First-principles data

With PBEsol, we obtain for the (10-10) surface of Zr3Mn3Ge2Si (space group P-62m) (5.7 Å film) a mean distance to the nearest neighbour of 2.535 Å, a distance between the film's outermost nuclei of 4.482 Å and a shortest distance between two atoms of 2.405 Å.

Calculations on Co2PdNi3 (space group C2/m) with PET-OMat-S (machine-learned potential) yield a shear modulus (Hill average) of 83.06 GPa, a Young's modulus (Hill average) of 213.0 GPa, a Poisson's ratio (Hill average) of 0.282, a longitudinal speed of sound in a polycrystal of 5.357 km/s, a transverse speed of sound in a polycrystal of 2.952 km/s and an elastic Debye temperature of 432.4 K.

With HSE06, we obtain for LaAgCdP₂ (space group P3m1) a calculated widest gap near the Fermi level of 1.185 eV and a calculated gap between filled and empty levels of 1.185 eV.

Calculations on FrYS₂ (space group R3̄m) with PBEsol yield a bulk modulus of 46 GPa.

With AM05, we obtain for a neutral Au vacancy (site 1 of 3) in Ni3Au3InSn5 (space group P3m1) (36-atom cell) a density of states within about 0.4 eV of the Fermi level of 0.482 states/eV per atom.

With HSE06, we obtain for Ta₅VN₁₀ (space group Amm2) a calculated band gap of 1.26 eV.

Calculations on a (110) surface slab of Ti₂MoMn₃ (thickness ≈ 8 Å, Fe substituted for the outermost Mn) with PBEsol yield a density of states within about 0.2 eV of the Fermi level of 1.003 states/eV per atom, a spin polarisation near the Fermi level of -24.92 % and a largest spin moment on one atom of 0.820 μB.

With r²SCAN+D3(BJ)-ATM, we obtain for an arsenic substitutional on tellurium in Hf₃S₃Se₂Te (space group P3m1) (1-in-4 replacement) (remark: doubtful) a substitution energy of 1.00 eV.

With r2SCAN, we obtain for Cs₂LiFeCl₆(1 1 0) (space group Fm3̄m) (film 10.6 angstroms in thickness) (remark: not the ground state) a surface energy of 0.21 J/m2.

Calculations on PtCu₂(101̄0) (space group P3̄m1) (film 9.2 angstroms in thickness) with TM yield a density of states within about 0.2 eV of the Fermi level of 0.529 states/eV per atom.

With rev-vdW-DF2, we obtain for a neutral gallium vacancy in Y₂GaSnGe (space group P2₁/m) (30-atom supercell) a density of states within about 0.4 eV of the Fermi level of 0.547 states/eV per atom.

Calculations on a cadmium substitutional on niobium in NbTe₄ (space group C2/c) (1-in-6 replacement) with MS0 (remark: doubtful: it includes the strain energy of another functional's geometry) yield a substitution energy of 2.41 eV.

Calculations on the (110) surface of Sc8FeCu2 (space group C2/m) (4.5 Å film) with r2SCAN yield a surface energy of 1.33 J/m2.

With r2SCAN, we obtain for K₃HfTa₂O₉ (space group P3̄m1) a lattice constant a of 5.719 Å and a lattice constant c of 7.009 Å.

Calculations on an antimony substitutional on tellurium (next to 2 Nb and 1 V) in a sheet of Nb₃VTe₈ (12.5% Sb doping) with PBEsol (remark: not the ground state) yield a density of states within about 0.4 eV of the Fermi level of 0.719 states/eV per atom, a spin polarisation near the Fermi level of 4.14 %, a net spin moment of the cell of 1.01 μB and a largest spin moment on one atom of 0.807 μB.

Calculations on Ca2Rh3Al (space group R-3m) with HSE06 yield a density of states within about 0.4 eV of the Fermi level of 0.381 states/eV per atom.

With r2SCAN, we obtain for Zr₄VCN₄(1 1 0) (space group I4mm) (film 4.5 angstroms in thickness) a calculated band gap of 0.00 eV.

Calculations on the (11-20) surface of CsICl6 (space group R-3m) (20.0 Å film) with PBEsol yield an ionization potential of 7.22 eV.

With r²SCAN+D3(BJ), we obtain for α-MgCl₂ a volume of 21.8 Å³/atom. In the lab, it shows a volume of 21.88 Å³/atom (diffraction).

With r²SCAN+D3(BJ), we obtain for fluorite-type BaF₂ a calculated band gap of 7.45 eV. Measurements on it find a band gap of 10.5 eV.

With HSEsol, we obtain for corundum-type V₂O₃ a density of states within about 0.4 eV of the Fermi level of 0.007 states/eV per atom and a largest spin moment on one atom of 1.657 μB. In the lab, it shows an ordered moment of 1.2 μB (for V).

With HSE06, we obtain for a lead substitutional on antimony (4-fold site) in Sr₂Ag₄BiSb₃ (space group P4̄m2) (1-in-12 replacement) a density of states within about 0.4 eV of the Fermi level of 0.204 states/eV per atom.

With PBEsol, we obtain for PdSe(112̄0) (space group R3m) (film 10.6 angstroms in thickness) a work function of 5.18 eV.

With WC, we obtain for Y6VO12 (space group R-3) a density of states within about 0.4 eV of the Fermi level of 0.563 states/eV per atom and a largest spin moment on one atom of 0.000 μB.

Calculations on the (100) surface of RuB2 (space group Pmmn) (18.5 Å film) with HSE06 yield a calculated band gap of 0.00 eV. In the lab, bulk RuB2 (orthorhombic layered, puckered boron honeycomb, Pmmn) shows a band gap of 0 eV (metallic, no gap).

With SevenNet-0 (machine-learned potential), we obtain for neutral antisite lanthanum on the strontium sublattice in SrLa₂InN (space group P4/mmm) (30-site supercell, all Δμ = 0 relative to the elemental phases) a formation energy of -0.51 eV.

With MACE-MPA-0 (machine-learned potential), we obtain for a titanium substitutional on tungsten in TaWMo₃N₅ (space group P3m1) (1-in-4 replacement) a substitution energy of -2.65 eV.

With MACE-MPA-0 (machine-learned potential), we obtain for Hf₃Zr₃GaBi₂ (space group P6̄2m) a volume of 22.3 Å³/atom.

Calculations on La₈AgCu₂(1 1 0) (space group C2/m) (film 14.9 angstroms in thickness) with r2SCAN yield a density of states within about 0.2 eV of the Fermi level of 1.105 states/eV per atom.

With MS-PBEl, we obtain for Ti₃Co₂Zn (space group P4/mmm) a density of states within about 0.4 eV of the Fermi level of 1.064 states/eV per atom.

Calculations on Ta₄IrCo(1 0 1) (space group P4/mcc) (film 5.9 angstroms in thickness) with HSE06 yield a work function of 4.31 eV.

With B1WC, we obtain for Cd4AlGa3As4S4 (space group R3m) (remark: doubtful: it includes the strain energy of another functional's geometry) an energy of mixing from CdGaAsS and CdAlAsS in the R3m structure of 0.653 meV/atom.